Simulation summary

triclinic HgZn6Te7 (space group P1), substitutional I on the Te site (site 1 of 7), 1 in every 14 substituted / hybrid DFT (HSE06) / theoretical largest gap near E_F 1.601 eV / theoretical E_gap (HOMO-LUMO) 0.000 eV
Li2InGaSe4 (space group I-4), neutral Ga-on-Li antisite (site 1 of 2), 40-atom cell / DFT (r2SCAN) / theoretical largest gap near E_F 1.521 eV / theoretical E_gap (HOMO-LUMO) 0.914 eV
cubic TiMnIrSn (space group F-43m), neutral Ir antisite on the Mn site, 32-atom supercell / hybrid DFT (HSE06) / theoretical largest gap near E_F 0.310 eV / theoretical E_gap (HOMO-LUMO) 0.310 eV / largest on-site spin moment 0.867 Bohr magnetons
α-CaF2 / r2SCAN+D3(BJ)-ATM / theoretical largest gap near E_F 8.081 eV / theoretical E_gap (HOMO-LUMO) 8.081 eV; vs expt.: band gap = 12.6 eV
orthorhombic HfTi2GeO8 (space group Immm) / r2SCAN+D3(BJ)-ATM / theoretical largest gap near E_F 2.274 eV / theoretical E_gap (HOMO-LUMO) 2.274 eV
MgO2 (space group Pa-3) / EV93 / theoretical largest gap near E_F 4.379 eV / theoretical E_gap (HOMO-LUMO) 4.379 eV; vs expt.: MgO2 (Pa-3): optical gap = 4.41 eV (nanostructure, UV-Vis absorption)
orthorhombic Sc5In2AlN8 (space group C222) / hybrid DFT (HSE06) / theoretical largest gap near E_F 1.926 eV / theoretical E_gap (HOMO-LUMO) 1.926 eV
monoclinic KTlS3 (space group Cc) / HLE17 / theoretical largest gap near E_F 1.444 eV / theoretical E_gap (HOMO-LUMO) 1.444 eV
orthorhombic Sc4In3N7 (space group Imm2), neutral In antisite on the Sc site (site 2 of 4), 28-atom supercell / hybrid DFT (HSE06) / theoretical largest gap near E_F 2.353 eV / theoretical E_gap (HOMO-LUMO) 2.353 eV
rhombohedral ordered Na0.8Li0.2I (space group R-3m), neutral vacancy on the I sublattice (site 2 of 3), 30-atom supercell / hybrid DFT (HSE06) / theoretical largest gap near E_F 2.984 eV / theoretical E_gap (HOMO-LUMO) 0.453 eV / total spin magnetic moment of the cell 1 Bohr magnetons / largest on-site spin moment 0.032 Bohr magnetons
tetragonal Ba3SiO5 (space group I4/mcm) / HISS / theoretical largest gap near E_F 5.642 eV / theoretical E_gap (HOMO-LUMO) 5.642 eV
wurtzite MgTe (space group P63mc), Br substituting for Te, 1 in 18 / DFT (PBEsol) / theoretical largest gap near E_F 2.063 eV / theoretical E_gap (HOMO-LUMO) 0.000 eV; vs expt.: undoped MgTe (β, wurtzite, P63mc): band gap = 3.49 eV (direct)
monoclinic La4N2O3 (space group C2/m) / hybrid DFT (HSE06) / theoretical largest gap near E_F 2.688 eV / theoretical E_gap (HOMO-LUMO) 2.688 eV
monoclinic Cs3RbHg2Sn2 (space group Pm), substitutional Sr on the Rb site, 1 in every 4 substituted / vdW-DF-C09 / theoretical largest gap near E_F 0.213 eV / theoretical E_gap (HOMO-LUMO) 0.000 eV
tetragonal Na4NpO5 (space group I4/m), substitutional P on the O site (6-fold site), 1 in every 20 substituted / DFT (PBEsol) / theoretical largest gap near E_F 0.548 eV / theoretical E_gap (HOMO-LUMO) 0.000 eV
triclinic Pt3SnSeS7 (space group P1), substitutional N on the S site (site 2 of 7), 1 in every 28 substituted / DD-r2SCANH / theoretical largest gap near E_F 1.449 eV / theoretical E_gap (HOMO-LUMO) 1.449 eV / total spin magnetic moment of the cell 1 Bohr magnetons / largest on-site spin moment 0.754 Bohr magnetons
monoclinic ordered Hg0.6Zn0.4Se (space group Cm) / HISS / theoretical largest gap near E_F 1.028 eV / theoretical E_gap (HOMO-LUMO) 1.028 eV
trigonal InGaAl4P6 (space group P3m1), neutral In antisite on the P site (site 5 of 6), 36-atom supercell / HSEsol (remark: doubtful: the moment doesn't fit the electron count, so bands are partly filled on this k-mesh) / theoretical largest gap near E_F 0.555 eV / theoretical E_gap (HOMO-LUMO) 0.000 eV / total spin magnetic moment of the cell 1 Bohr magnetons / largest on-site spin moment 0.185 Bohr magnetons
InGa2AlSb4 (space group I-42m), neutral In-on-Al antisite, 32-atom cell / HISS+SOC / theoretical largest gap near E_F 0.788 eV / theoretical E_gap (HOMO-LUMO) 0.788 eV
rhombohedral Be2BO3F (space group R-3c), substitutional Sn on the B site, 1 in every 6 substituted / hybrid DFT (HSE06) / theoretical largest gap near E_F 3.945 eV / theoretical E_gap (HOMO-LUMO) 2.009 eV / total spin magnetic moment of the cell 1 Bohr magnetons
hexagonal LiO (space group P63/mmc) / vdW-DF3-opt2 / theoretical largest gap near E_F 2.020 eV / theoretical E_gap (HOMO-LUMO) 2.020 eV; vs expt.: optical gap = 3.0 eV (powder, 295 K, UV/Vis diffuse reflectance)
monoclinic VNbO4 (space group P2/c), substitutional N on the O site (next to 2 Nb and 1 V), 1 in every 16 substituted / PBEsol0 / theoretical largest gap near E_F 2.989 eV / theoretical E_gap (HOMO-LUMO) 2.989 eV / total spin magnetic moment of the cell 7 Bohr magnetons / largest on-site spin moment 1.617 Bohr magnetons
c-Zr3N4, substitutional Br on the N site, 1 in every 16 substituted / DFT (PBEsol) / theoretical largest gap near E_F 0.668 eV / theoretical E_gap (HOMO-LUMO) 0.000 eV; vs expt.: undoped Zr3N4 (cubic Th3P4 type, I-43d): band gap = 1.6 eV (direct; spectroscopy combined with theory, soft X-ray spectroscopy)
orthorhombic ordered Mg0.25Zn0.75O (space group Cmcm), substitutional Cu on the Mg site, 1 in every 4 substituted / hybrid DFT (HSE06) / theoretical largest gap near E_F 2.895 eV / theoretical E_gap (HOMO-LUMO) 2.895 eV / total spin magnetic moment of the cell 1 Bohr magnetons / largest on-site spin moment 0.780 Bohr magnetons; vs expt.: Mg0.25Zn0.75O (alloy, P63mc): band gap = 3.83 eV (film, optical absorption)
HfS3 (space group P21/m) / rVV10 / theoretical largest gap near E_F 1.170 eV / theoretical E_gap (HOMO-LUMO) 1.170 eV; vs expt.: optical gap = 2.8 eV (ZrSe3 type, optical absorption)
orthorhombic MnAlF5 (space group Cmcm), substitutional Li on the Mn site, 1 in every 6 substituted / DFT (r2SCAN) / theoretical largest gap near E_F 3.457 eV / theoretical E_gap (HOMO-LUMO) 0.000 eV
monoclinic Rb2Ag2ZrS2Se2 (space group C2), substitutional Ti on the Zr site, 1 in every 4 substituted / r2SCAN-L / theoretical largest gap near E_F 2.028 eV / theoretical E_gap (HOMO-LUMO) 2.028 eV
rhombohedral Sr3Sc4O9 (space group R3), substitutional Pb on the Sc site (site 2 of 4), 1 in every 8 substituted / RS-DDH / theoretical largest gap near E_F 1.921 eV / theoretical E_gap (HOMO-LUMO) 1.419 eV / total spin magnetic moment of the cell 1 Bohr magnetons / largest on-site spin moment 0.185 Bohr magnetons
orthorhombic K2H2AlOF5 (space group Cmcm), substitutional Zn on the Al site, 1 in every 4 substituted / HISS / theoretical largest gap near E_F 7.210 eV / theoretical E_gap (HOMO-LUMO) 1.873 eV / total spin magnetic moment of the cell 1 Bohr magnetons / largest on-site spin moment 0.334 Bohr magnetons
ordered GaTe0.375Se0.625, substitutional As on the Se site (site 1 of 5) in a sheet, x_As = 6.67% / DFT (PBEsol) / theoretical largest gap near E_F 1.223 eV / theoretical E_gap (HOMO-LUMO) 0.127 eV
Nb2Co2GaBi (space group I-42d) / hybrid DFT (HSE06) / theoretical largest gap near E_F 1.323 eV / theoretical E_gap (HOMO-LUMO) 1.323 eV
Li2CaMgCl6 (space group R3), Sc substituting for Ca, 1 in 4 / DFT (r2SCAN) (remark: doubtful: the run may have ended in a false, metastable or unconverged electronic or spin state) / theoretical largest gap near E_F 5.109 eV / theoretical E_gap (HOMO-LUMO) 0.000 eV